First-principles data

formula; symmetry; system; theory; result; experimental value
FeCoB2; Pmc21; -; DFT-PBEsol; "lattice parameter a 3.006 angstrom; unit-cell parameter b 3.902 angstrom; unit cell dimension c 5.187 angstrom; ρ 7.447 g cm⁻³; nearest-neighbor distance averaged over all atoms 1.949 angstrom"; -
Sn₂SiGe₃; P3m1, no. 156; ε_biax = +1.5% in the (0001) plane; DFT-r2SCAN; "lattice parameter a 4.248 angstrom; unit cell dimension c 20.66 angstrom; ρ 4.972 g cm⁻³; nearest-neighbor distance averaged over all atoms 2.558 angstrom; distance from tin to the closest atom in its first coordination shell 2.604 angstrom; d_max from Sn to its first coordination shell 2.677 angstrom"; -
Hf3Ti5N8; P2/m; -; DFT-r2SCAN; "lattice parameter a 5.351 angstrom; unit-cell parameter b 3.088 angstrom; unit cell dimension c 10.16 angstrom; ρ 8.903 g cm⁻³; nearest-neighbor distance averaged over all atoms 2.150 angstrom; β angle of the conventional unit cell 99.94 deg"; -
cobalt(II) telluride (CoTe); P6₃/mmc, no. 194; under an applied pressure of 2 GPa; DFT-PBEsol; "lattice parameter a 3.829 angstrom; unit cell dimension c 5.175 angstrom; ρ 9.430 g cm⁻³; nearest-neighbor distance averaged over all atoms 2.561 angstrom; average of the 6 shortest interatomic distances from the Te site 2.561 angstrom"; "CoTe (B8, P63/mmc) at ambient pressure: density 8.77 g/cm³; CoTe (NiAs type, P63/mmc) at ambient pressure: a = 3.886, c = 5.36 Å"
NaBiZr₂O₆; P4mm, no. 99; -; DFT-r2SCAN; "lattice parameter a 5.822 angstrom; unit cell dimension c 4.250 angstrom; ρ 5.884 g cm⁻³; nearest-neighbor distance averaged over all atoms 2.105 angstrom"; -
ordered Sn₀.₅Si₀.₅Se₂; C2, no. 5; ε_biax = -1.5% in the (010) plane; DFT-PBEsol; "lattice parameter a 5.694 angstrom; unit-cell parameter b 11.89 angstrom; unit cell dimension c 10.68 angstrom; ρ 4.273 g cm⁻³; nearest-neighbor distance averaged over all atoms 2.352 angstrom; distance from silicon to the closest atom in its first coordination shell 2.265 angstrom"; -
CoCu; R-3m; -; DFT-PBEsol; "lattice parameter a 2.469 angstrom; unit cell dimension c 12.46 angstrom; ρ 9.279 g cm⁻³; nearest-neighbor distance averaged over all atoms 2.469 angstrom"; -
TiVO4; I-4m2; -; DFT-PBE; "lattice parameter a 3.771 angstrom; unit cell dimension c 9.576 angstrom; ρ 3.970 g cm⁻³; nearest-neighbor distance averaged over all atoms 1.929 angstrom; distance from titanium to the closest atom in its first coordination shell 1.936 angstrom; d_max from Ti to its first coordination shell 2.024 angstrom"; -
ordered Sc₀.₆Al₀.₄N; R-3m, no. 166; ε_biax = -4.5% in the (0001) plane; DFT-PBE; "lattice parameter a 2.941 angstrom; unit cell dimension c 38.27 angstrom; ρ 4.498 g cm⁻³; nearest-neighbor distance averaged over all atoms 2.109 angstrom; distance from aluminum to the closest atom in its first coordination shell 2.043 angstrom; d_max from Al to its first coordination shell 2.065 angstrom"; -
HgAlZr₂O₆; Pmm2, no. 25; under an applied pressure of 5 GPa; DFT-PBEsol; "lattice parameter a 3.666 angstrom; unit-cell parameter b 8.923 angstrom; unit cell dimension c 4.051 angstrom; ρ 6.342 g cm⁻³; nearest-neighbor distance averaged over all atoms 1.992 angstrom; average of the 8 shortest interatomic distances from the Hg site 2.679 angstrom"; -
V3Sb2; R-3m; -; DFT-r2SCAN; "lattice parameter a 5.491 angstrom; unit cell dimension c 20.45 angstrom; ρ 7.394 g cm⁻³; nearest-neighbor distance averaged over all atoms 2.654 angstrom; distance from vanadium to the closest atom in its first coordination shell 2.592 angstrom; d_max from V to its first coordination shell 2.899 angstrom"; a = 5.551, c = 20.35 Å (Fe3Sn2 type, X-ray diffraction), density 7.27 g/cm³ (Fe3Sn2 type, X-ray density, X-ray diffraction)
lanthanum copper oxyselenide (LaCuOSe); P4/nmm, no. 129; ε_biax = +1% in the (001) plane; DFT-PBE; "lattice parameter a 4.115 angstrom; unit cell dimension c 8.753 angstrom; ρ 6.664 g cm⁻³; nearest-neighbor distance averaged over all atoms 2.461 angstrom; distance from selenium to the closest atom in its first coordination shell 2.532 angstrom; d_max from Se to its first coordination shell 2.532 angstrom"; unstrained LaCuOSe (P4/nmm): a = 4.066, c = 8.812 Å
bismuth-II; -; -; DFT-PBEsol; "lattice parameter a 6.934 angstrom; unit-cell parameter b 6.060 angstrom; unit cell dimension c 3.342 angstrom; ρ 10.74 g cm⁻³; nearest-neighbor distance averaged over all atoms 3.177 angstrom; β angle of the conventional unit cell 113.0 deg"; Bi (α, R-3m): density 9.808 g/cm³
AlBN₂; P3m1, no. 156; under an applied pressure of 8 GPa; DFT-PBEsol; "lattice parameter a 2.819 angstrom; unit cell dimension c 4.633 angstrom; ρ 3.426 g cm⁻³; nearest-neighbor distance averaged over all atoms 1.628 angstrom; distance from aluminum to the closest atom in its first coordination shell 1.786 angstrom; d_max from Al to its first coordination shell 1.872 angstrom"; -
WMoP2Br2; P-6m2; at 2 GPa; rev-vdW-DF2; "lattice parameter a 3.199 angstrom; unit cell dimension c 12.26 angstrom; ρ 7.667 g cm⁻³; nearest-neighbor distance averaged over all atoms 2.543 angstrom; distance from phosphorus to the closest atom in its first coordination shell 2.451 angstrom; d_max from P to its first coordination shell 2.451 angstrom"; -
Cu3Ag3Sn2; P4mm; -3% biaxial strain in the (001) plane; DFT-r2SCAN; "lattice parameter a 3.193 angstrom; unit cell dimension c 13.02 angstrom; ρ 9.403 g cm⁻³; nearest-neighbor distance averaged over all atoms 2.721 angstrom; distance from tin to the closest atom in its first coordination shell 2.788 angstrom; d_max from Sn to its first coordination shell 3.806 angstrom"; -
gallium(II) selenide (GaSe); -; 2D sheet; DFT-r2SCAN; "lattice parameter a 3.768 angstrom; nearest-neighbor distance averaged over all atoms 2.452 angstrom; vertical distance between the top and bottom atoms 4.754 angstrom"; -
NiAl4; C2/m; at 5 GPa; DFT (LDA); "lattice parameter a 9.044 angstrom; unit-cell parameter b 2.721 angstrom; unit cell dimension c 6.530 angstrom; ρ 4.080 g cm⁻³; nearest-neighbor distance averaged over all atoms 2.495 angstrom; distance from nickel to the closest atom in its first coordination shell 2.475 angstrom"; -
Y2Ni2SiTe; R3m; -2% biaxial strain in the (0001) plane; DFT (LDA); "lattice parameter a 4.201 angstrom; unit cell dimension c 21.80 angstrom; ρ 6.739 g cm⁻³; nearest-neighbor distance averaged over all atoms 2.538 angstrom; distance from yttrium to the closest atom in its first coordination shell 2.443 angstrom; d_max from Y to its first coordination shell 3.133 angstrom"; -
Ti₅Si₃C; P6₃/mcm, no. 193; -; DFT-PBEsol; "lattice parameter a 7.410 angstrom; unit cell dimension c 5.105 angstrom; ρ 4.591 g cm⁻³; nearest-neighbor distance averaged over all atoms 2.382 angstrom; distance from carbon to the closest atom in its first coordination shell 2.143 angstrom; d_max from C to its first coordination shell 2.143 angstrom"; -
K₃Cu₂NiF₉; P4/mmm, no. 123; -; PBE+U; "lattice parameter a 4.093 angstrom; unit cell dimension c 12.16 angstrom"; -
ordered Cd₀.₅Zn₀.₅O; Pmn2₁, no. 31; -; DFT-PBE; "lattice parameter a 3.429 angstrom; unit-cell parameter b 6.142 angstrom; unit cell dimension c 5.442 angstrom; ρ 6.079 g cm⁻³; nearest-neighbor distance averaged over all atoms 2.045 angstrom"; -
GeTiO₄; P312, no. 149; -; DFT-r2SCAN; "lattice parameter a 5.574 angstrom; unit cell dimension c 9.420 angstrom; ρ 2.418 g cm⁻³; nearest-neighbor distance averaged over all atoms 1.752 angstrom; distance from germanium to the closest atom in its first coordination shell 1.721 angstrom; d_max from Ge to its first coordination shell 1.740 angstrom"; -
Pb₂TiSnO₆; Pmm2, no. 25; -; DFT-PBEsol; "lattice parameter a 3.998 angstrom; unit-cell parameter b 7.928 angstrom; unit cell dimension c 4.151 angstrom; ρ 8.545 g cm⁻³; nearest-neighbor distance averaged over all atoms 2.047 angstrom; distance from oxygen to the closest atom in its first coordination shell 1.768 angstrom"; -